Crystal	Symmetry	System	Method	Remark	Result	measured
C$_{6}$H$_{8}$O$_{4}$	No. 1	(010) in-plane biaxial strain of +3.6%	rVV10	-	average volume per atom 8.9 A^3/atom	unstrained C6H8O4 (P1): volume = 9.21 Å³/atom (293 K, diffraction)
BaRhAsO$_{6}$	No. 163	-	r2SCAN meta-GGA	-	total magnetic moment per atom 0.22 μB per atom	-
BaAg2SiTe3Se	Cmm2	-	HSE06 hybrid DFT	-	average volume per atom 31.1 A^3/atom	-
YSiTe$_{3}$	No. 162	-	RS-DDH	-	calculated energy band gap 1.47 eV	-
Pd$_{5}$ZnBi	No. 123	(001) in-plane biaxial strain of +1%	PBEsol+DMFT	-	largest persistent d-electron local moment in the paramagnet 0.016 μ_B; largest unscreened (instantaneous) d-shell local moment 0.606 μ_B; quasiparticle mass enhancement 1/Z 1.024	-
In$_{3}$GaTa$_{4}$O$_{16}$	No. 5	-	MS2	-	calculated energy band gap 3.89 eV	-
Ni$_{3}$Pd$_{3}$InSn	No. 6	(010) in-plane biaxial strain of +2%	DFT (PBEsol)	-	average volume per atom 14.5 A^3/atom	-
Se	No. 12	at 8 GPa	LDA (VWN)	-	calculated energy band gap 0.00 eV	Se (P3121) at ambient pressure: band gap = 1.85 eV (300 K)
CTe$_{2}$	No. 136	at 2 GPa	HSE06 hybrid DFT	-	calculated direct gap E$_{g}$,dir 1.590 eV	-
Al$_{5}$P$_{2}$As$_{2}$Sb	No. 160	-	PET-OMAD-S (machine-learned potential)	-	lowest Γ-point phonon frequency excluding acoustic modes (imaginary reported as negative) 43.28 cm⁻¹	-
SnHgZnTe3	I4mm	at 1 GPa	r2SCAN meta-GGA	-	lattice constant a 4.272 Å; unit cell dimension c 18.09 Å; calculated density 7.721 g/cm3; average nearest-neighbor distance ⟨d$_{NN}$⟩ 2.890 Å; Sn-site bond length averaged over the 6 nearest neighbours 3.042 Å	-
Ba$_{2}$AgHg$_{4}$Sb$_{3}$	No. 115	-	BEEF-vdW	doubtful: it includes the strain energy of another functional's geometry	enthalpy of formation -0.26 eV per atom	-
CdHg$_{3}$PbSe$_{5}$	No. 44	-	WC	doubtful: it includes the strain energy of another functional's geometry	enthalpy of formation -0.31 eV per atom	-
Al$_{7}$NP$_{6}$	No. 160	cell parameters taken from Ga$_{7}$NP$_{6}$	HSE06 hybrid DFT	-	calculated energy band gap 1.56 eV	-
LuTa3O9	Pnma	-	r2SCAN meta-GGA	-	average volume per atom 11.5 A^3/atom	-
Cd5SnS5Se	P3m1	-	DFT (PBEsol)	-	calculated density 6.126 g/cm3; average nearest-neighbor distance ⟨d$_{NN}$⟩ 2.722 Å; lattice constant a 3.887 Å; unit cell dimension c 19.06 Å; Cd-site bond length averaged over the 6 nearest neighbours 2.730 Å	-
SrLaCuS$_{3}$	No. 63	-0.8% strain applied along the [010] axis	DFT (PBEsol)	-	calculated energy band gap 1.32 eV	unstrained SrLaCuS3 (alloy, Pnma): band gap = 1.86 eV (diffuse reflectance)
Ac$_{2}$Sc$_{4}$O$_{8}$IBr	No. 139	-	HSE06 hybrid DFT	-	calculated direct gap E$_{g}$,dir 3.201 eV	-
Mn2FeAl3	P4/mmm	-2% biaxial strain in the (001) plane	PBEsol+DMFT	-	largest persistent d-electron local moment in the paramagnet 2.094 μ_B; largest unscreened (instantaneous) d-shell local moment 2.652 μ_B	-
Ir$_{5}$InAl$_{4}$	No. 123	-	r2SCAN+rVV10	-	density of electronic states g(E) within roughly 0.2 eV on either side of the Fermi level 0.227 states/eV per atom	-
W$_{5}$MoN$_{6}$	No. 156	-	HSE06 hybrid DFT	-	average volume per atom 11.5 A^3/atom	-
Cu$_{2}$HgSiSe$_{4}$	No. 121	-	WC	-	lowest Γ-point phonon frequency excluding acoustic modes (imaginary reported as negative) 29.12 cm⁻¹	-
UBi$_{2}$O$_{6}$	No. 164	-	mTASK	-	harmonic average of the effective mass of holes over crystal directions 1.351 mₑ	-
Ca$_{3}$HfRh$_{8}$	No. 156	-	DFT (PBEsol)	-	average volume per atom 16.8 A^3/atom	-
LuAu$_{2}$	No. 191	-	BEEF-vdW	-	average volume per atom 21.7 A^3/atom	-
C$_{10}$H$_{6}$Se$_{2}$	No. 2	(001) in-plane biaxial strain of -1%	rVV10	-	calculated energy band gap 2.00 eV	-
Sr$_{2}$Ti$_{2}$O$_{5}$	No. 123	-	HSE06 hybrid DFT	-	density of electronic states g(E) within roughly 0.2 eV on either side of the Fermi level 0.154 states/eV per atom; elastic stiffness constant C$_{11}$ 334.3 GPa; elastic stiffness constant C$_{12}$ 135.1 GPa; elastic stiffness constant C$_{13}$ 76.82 GPa; elastic stiffness constant C$_{33}$ 166.0 GPa; elastic stiffness constant C$_{44}$ -50.93 GPa	-
LiAgAl$_{2}$Sn$_{2}$Se$_{8}$	No. 44	+0.5% strain applied along the [001] axis	HSE12s	-	onset of the high-absorption region (α ≥ 10/μm) 2.811 eV; power reflection coefficient at 589 nm 24.19 %; refractive index n (λ = 589 nm) 2.879; k at 589 nm 0.379; refractive index n (λ = 193 nm) 2.283; k at 193 nm 2.393	-
Cu$_{3}$POSe$_{3}$	No. 8	-	r2SCANh	-	calculated energy band gap 1.14 eV	-
Ti2Pt3S3Se7	P3m1	at 1 GPa	GFN1-xTB (tight binding)	-	density of electronic states g(E) within roughly 0.4 eV on either side of the Fermi level 0.914 states/eV per atom	-
Y$_{6}$ScInN$_{8}$	No. 10	-	PET-OMat-S (machine-learned potential)	-	lowest Γ-point phonon frequency excluding acoustic modes (imaginary reported as negative) 89.85 cm⁻¹	-
VRh$_{2}$Ga	No. 139	-	MACE-MPA-0 (machine-learned potential)	-	isotropic shear modulus μ (Hill approximation) 79.43 GPa; isotropic Young's modulus in the Voigt–Reuss–Hill (VRH) scheme 210.2 GPa; elastic stiffness constant C$_{11}$ 264.6 GPa; elastic stiffness constant C$_{12}$ 153.3 GPa; elastic stiffness constant C$_{13}$ 167.7 GPa; elastic stiffness constant C$_{33}$ 279.4 GPa	-